ZrSiC2 (P63mc); HSE06; theoretical smallest direct gap 1.224 eV
dicopper antimonide (#129); r²SCAN+rVV10 (remark: doubtful: it includes the strain energy of another functional's geometry); formation energy from the elements 0.0 eV per atom; vs lab value: formation enthalpy -12.6 kJ/mol, or -0.0435 eV/atom (298 K)
sodium niobium oxide (#6); GW (G₀W₀@PBE); theoretical bandgap energy 3.3 eV; vs lab value: NaNbO3 (Pbcm): band gap 3.26 eV
zinc-blende CdSe (F-43m); PBE; atomic volume 30 Å³ per atom; vs lab value: CdSe (P63mc): volume 28.05 Å³/atom (diffraction)